{"formula": "AuCuSn₂", "sg": "No. 164", "case": "biaxial ε_∥ = +3%, (0001) plane", "xc": "RPBE", "calculated E_gap [eV]": 0.00}
{"formula": "Sc₂InN₃", "sg": "No. 164", "case": "uniaxial strain ∥ [0001]: -2%", "xc": "LDA", "volume [Å³/atom]": 11.1}
{"formula": "ordered GaSe₀.₇₅S₀.₂₅", "sg": "No. 156", "xc": "PBE+D3(BJ)", "volume [Å³/atom]": 23.9}
{"formula": "CuCo₇", "sg": "No. 123", "xc": "EAM (force field)", "volume [Å³/atom]": 11.2}
{"formula": "ordered W₀.₅Mo₀.₅", "sg": "No. 65", "case": "biaxial ε_∥ = -1.5%, (010) plane", "xc": "LAK", "electronic density of states near the Fermi level (within about 0.2 eV) [states/eV per atom]": 0.430, "average Fermi velocity [10⁵ m/s]": 8.062, "direction-averaged in-plane stress σ_ip (positive for tension) [GPa]": -7.616}
{"formula": "MoSTe", "sg": "P-3m1", "case": "+3% biaxial strain in the (0001) plane", "xc": "PBE+D3(BJ)", "lattice strain perpendicular to the (0001) planes [%]": -1.432}
{"formula": "BaLaRu₂O₆", "sg": "No. 225", "xc": "PBE", "calculated E_gap [eV]": 0.00}
{"formula": "Mo4CP2", "sg": "P-62m", "xc": "PBEsol", "volume [Å³/atom]": 13.1}
{"formula": "Hg₄Sb", "sg": "No. 166", "xc": "PBE", "enthalpy of formation [eV per atom]": 0.11}
{"formula": "In5GaN6", "sg": "Pmm2", "case": "+3% biaxial strain in the (001) plane", "xc": "PBE", "a [Å]": 3.608, "unit-cell edge length b [Å]": 10.88, "unit-cell edge length c [Å]": 4.769, "ρ [g/cm3]": 6.459, "mean nearest-neighbour distance [Å]": 2.127, "shortest N nearest-neighbour distance [Å]": 1.991}
{"formula": "sodium bromide (NaBr)", "sg": "No. 225", "case": "lattice parameters set to NaCl values", "xc": "HSE06", "calculated E_gap [eV]": 5.94, "experimental value": "unstrained NaBr (NaCl structure, Fm-3m): band gap 7.5 eV"}
{"formula": "ReSSe", "sg": "No. 186", "xc": "optB88-vdW", "electronic density of states near the Fermi level (within about 0.2 eV) [states/eV per atom]": 0.908}
{"formula": "InBAsSb", "sg": "No. 25", "case": "biaxial ε_∥ = +1%, (001) plane", "xc": "PBEsol", "remark": "doubtful", "unit-cell edge length c [Å]": 6.319, "lattice strain perpendicular to the (001) planes [%]": -1.561}
{"formula": "quartz-type germanium(IV) oxide", "xc": "rigid-ion Morse (force field)", "volume [Å³/atom]": 16.6, "experimental value": "volume 13.53 Å³/atom (diffraction)"}
{"formula": "Cd₃Pb₅O₈", "sg": "No. 44", "xc": "PBE+D3(BJ)", "volume [Å³/atom]": 19.1}
{"formula": "c-boron nitride", "case": "biaxial ε_∥ = -2%, (001) plane", "xc": "GW (G₀W₀@PBE)", "calculated minimum vertical band gap [eV]": 10.99, "experimental value": "BN (hexagonal layered, P63/mmc): smallest direct gap 6.36 eV (film, 300 K, photocurrent excitation spectroscopy)"}
{"formula": "CuAu-I-type GaSb₀.₅As₀.₅", "case": "biaxial ε_∥ = -1.6%, (110) plane", "xc": "PBE", "remark": "without LO-TO splitting", "highest-frequency Γ mode without LO–TO splitting [cm⁻¹]": 238}
{"formula": "CaHgOS", "sg": "No. 186", "case": "biaxial ε_∥ = +0.8%, (0001) plane", "xc": "r2SCAN", "a [Å]": 3.882, "unit-cell edge length c [Å]": 12.28, "ρ [g/cm3]": 5.984, "mean nearest-neighbour distance [Å]": 2.311, "shortest S nearest-neighbour distance [Å]": 2.596, "maximum distance from S to its first-shell neighbors [Å]": 2.596}
{"formula": "ordered Sn₀.₁₂₅Si₀.₈₇₅C", "sg": "No. 8", "xc": "PBE0@PBE", "calculated minimum vertical band gap [eV]": 3.224}
{"formula": "gallium monosulfide (GaS)", "case": "atomically thin sheet", "xc": "r²SCAN+D3(BJ)", "calculated E_gap [eV]": 2.84}
{"formula": "Ca₂ZrSnO₆", "sg": "No. 123", "xc": "revPBE", "frequency of the lowest Γ-point optical mode (negative values denote imaginary frequencies) [cm⁻¹]": -144.3}
{"formula": "InGa2P2As", "sg": "Imm2", "xc": "PBEsol", "a [Å]": 3.980, "unit-cell edge length b [Å]": 3.996, "unit-cell edge length c [Å]": 17.05, "ρ [g/cm3]": 4.789, "mean nearest-neighbour distance [Å]": 2.416, "shortest Ga nearest-neighbour distance [Å]": 2.380}
{"formula": "lead zirconate titanate 50/50 (Pb₂ZrTiO₆)", "sg": "No. 25", "case": "[100]–[001] shear strain: +3.38%", "xc": "MACE-MPA-0 (machine-learned potential)", "E_strained − E_unstrained [meV/atom]": 1.017, "shear stress σ_s [GPa]": 0.748}
{"formula": "ZrTaF6", "sg": "Fm-3m", "case": "on the lattice of ZrVF6", "xc": "PBE", "remark": "doubtful", "mean nearest-neighbour distance [Å]": 2.031}
{"formula": "2H-aluminum monophosphide", "case": "lattice parameters set to GaP values", "xc": "PBE+D3", "hole effective mass m_h* harmonically averaged over directions [m_0]": 0.431}
{"formula": "GeSi11", "sg": "Pmm2", "xc": "r2SCAN", "enthalpy of formation [eV per atom]": 0.01}
{"formula": "cubic perovskite strontium ferrate(IV)", "case": "alternating spin-up and spin-down (110) planes", "xc": "PW91", "electronic density of states near the Fermi level (within about 0.4 eV) [states/eV per atom]": 0.289, "largest atomic spin magnetic moment [Bohr magnetons]": 2.937, "experimental value": "SrFeO3 (cubic perovskite, Pm-3m): ordered moment 2.7 μB (for Fe, 77 K, stoichiometric, helical order)"}
{"formula": "Lu₃V₂MnGe₆", "sg": "No. 65", "xc": "PBE", "enthalpy of formation [eV per atom]": -0.53}
{"formula": "In2Al2S3Se", "sg": "Pm", "case": "+1.5% biaxial strain in the (010) plane", "xc": "LDA", "CBM effective mass [m_0]": 0.34}
{"formula": "RhCo₂Ni", "sg": "No. 123", "xc": "PET-OMat-S (machine-learned potential)", "remark": "without LO-TO splitting", "highest-frequency Γ mode without LO–TO splitting [cm⁻¹]": 238}
{"formula": "lead metastannate (PbSnO₃)", "sg": "No. 221", "case": "at 5 GPa", "xc": "rev-vdW-DF2", "calculated E_gap [eV]": 1.68, "experimental value": "PbSnO3 (Fd-3m) at ambient pressure: band gap 2.8 eV (powder, UV-vis diffuse reflectance)"}
{"formula": "dihydrogen monoxide (H₂O)", "sg": "No. 102", "case": "uniaxial strain ∥ [001]: +2.4%", "xc": "r²SCAN+D3(BJ)", "CBM effective mass [m_0]": 0.45}